Simulation summary

Compound  Space group  System  Theory  Remark  net magnetic moment μ [μB per atom]  experimental value
Mn2CoAl  F-43m, no. 216  +3% shear strain between [110] and [001]  r2SCAN  doubtful: the run may have ended in a false, metastable or unconverged electronic or spin state  2.00  unstrained Mn2CoAl (F-43m): saturation moment per atom 0.5 μB (polycrystal, 5 K, SQUID magnetometry)
Mn2Ni3Cu  P4/mmm  -  PBEsol  -  0.00  -
CoCuPd8  Cmmm, no. 65  -  HSEsol  -  0.47  -
AgMnInTe3  P1  +3% biaxial strain in the (100) plane  r²SCAN+rVV10  -  0.00  -
RuTiAl  I4mm  +6.75% shear strain between [110] and [001]  TM  -  0.23  -
Tl2MnSnS4  I-42m, no. 121  -  N12  -  0.00  -
CuSeO3  P21/m  -  r2SCAN  -  0.18  CuSeO3 (Pnma): saturation moment per atom 0.14 μB (powder, magnetometry)
LiFeO3  R-3, no. 148  -  LDA+U  -  0.00  -
Ti3MnFe2  P4/mmm, no. 123  at 4 GPa  WC  -  0.07  -
Li3RhO4  Cmmm, no. 65  -1% biaxial strain in the (010) plane  HSE06  -  0.00  -
Ni5Pd3Ag2  C2, no. 5  -  r2SCAN  -  0.47  -
TiAl3-type VPd3  -  -2% biaxial strain in the (001) plane  LDA (VWN)  -  0.00  -
wolframite-type NiMoO4  P2/c, no. 13  -1% biaxial strain in the (001) plane  r²SCAN+rVV10  not the ground state  0.33  -
MgCrBr6  R-3, no. 148  -  MS-PBEl  -  0.25  -
AlCoCuNi  Pmmm, no. 47  -  MS-PBEl  -  0.26  -
MnCoAs4  P2/m  -  rVV10  -  0.14  -
Heusler MnCo2Sn  -  -3% uniaxial strain along [110]  r2SCAN  -  1.30  unstrained MnCo2Sn (Fm-3m): saturation moment per atom 1.27 μB
TaFeIr2  I-4m2  -  r2SCAN  not the ground state; doubtful  0.81  -
Ca2MnN2  C2/m, no. 12  -  r2SCAN  not the ground state; doubtful: the cell isn't fully relaxed  0.58  -
La2InFeO6  R-3, no. 148  -  PBEsol+SOC  not the ground state  0.50  -
Ca2Mn2Ge2C  C2/m, no. 12  -  r2SCAN  doubtful: the run may have ended in a false, metastable or unconverged electronic or spin state  0.63  -
CoNi3  I4/mmm, no. 139  -  PBEsol+SOC  -  0.88  CoNi3 (alloy, Fm-3m): saturation moment per atom 0.9625 μB (magnetic induction)
L12 NiPt3  Pm-3m  -  r²SCAN+SOC  doubtful  0.42  -
PdMn7  Fm-3m, no. 225  -3% biaxial strain in the (001) plane  LDA  doubtful: the cells may be in different spin or electronic states, so their differences needn't come from the stated change  0.01  -